Formula, Symmetry, Case, Functional, Remark, Result, experimental value
Li2PbGeSe4(100), I-42m, 3.4 Å film, hybrid DFT (HSE06), -, electron affinity 3.70 eV, -
Ca2PbBr6, P-31m, -, PET-OMat-S+D3(BJ) (machine-learned potential), -, elastic constant C44 12.93 GPa; Poisson's ratio (Hill average) 0.354; longitudinal speed of sound in a polycrystal 3.023 km/s; transverse speed of sound in a polycrystal 1.436 km/s; elastic Debye temperature 149.2 K, -
AgIn4(100), I4/m, 3.4 Å film, DFT (r2SCAN), doubtful: it includes the strain energy of another functional's geometry, surface energy 0.52 J/m2, -
EuHCl, P4/nmm, -, DFT (PBEsol), -, lattice constant a 3.924 Å; lattice constant c 6.795 Å; density 5.981 g/cm³; mean distance to the nearest neighbour 2.580 Å; mean distance from Eu to its 4 nearest neighbours 2.395 Å, "a = 4.07 Å (powder, Guinier X-ray diffraction)"
α-SrSiO3, C2/c, "Ge atom occupying an O lattice site (Ge_{O}) (site 4 of 5), 1 in 18", WC, -, calculated gap between filled and empty levels 0.850 eV, -
Hf2Ta2CN3(11-20), P-3m1, 4.6 Å film, AM05, -, density of states within about 0.2 eV of the Fermi level 0.658 states/eV per atom, -
ZnVO3(001), P-1, 15.0 Å film, r2SCAN+rVV10, -, ionization energy 5.17 eV, -
MgV2O6, C2/m, "Se substituting for V, 1 in 6", DFT (PBEsol), -, lattice constant a 9.796 Å; lattice constant b 3.468 Å; lattice constant c 7.048 Å; mean distance from the doped site to its 5 nearest neighbours 1.880 Å; change in volume per atom 0.112 %, -
SrMgLaIn(110), P4mm, 13.9 Å film, r2SCAN+SOC, doubtful: it includes the strain energy of another functional's geometry, surface energy 0.66 J/m2, -
Ca4Mg(110), I4/m, 6.8 Å film, DFT (PBEsol), -, density of states within about 0.2 eV of the Fermi level 1.335 states/eV per atom, -
YHf2N3, Immm, "neutral Hf on the Y site (Hf_{Y}), 30-atom cell, from the pure elements", DFT (r2SCAN), -, defect formation energy 0.34 eV, -
TiCu3S4, I-42m, "neutral S vacancy (V_{S}), 32-atom cell", HSEsol, -, density of states within about 0.4 eV of the Fermi level 0.474 states/eV per atom, -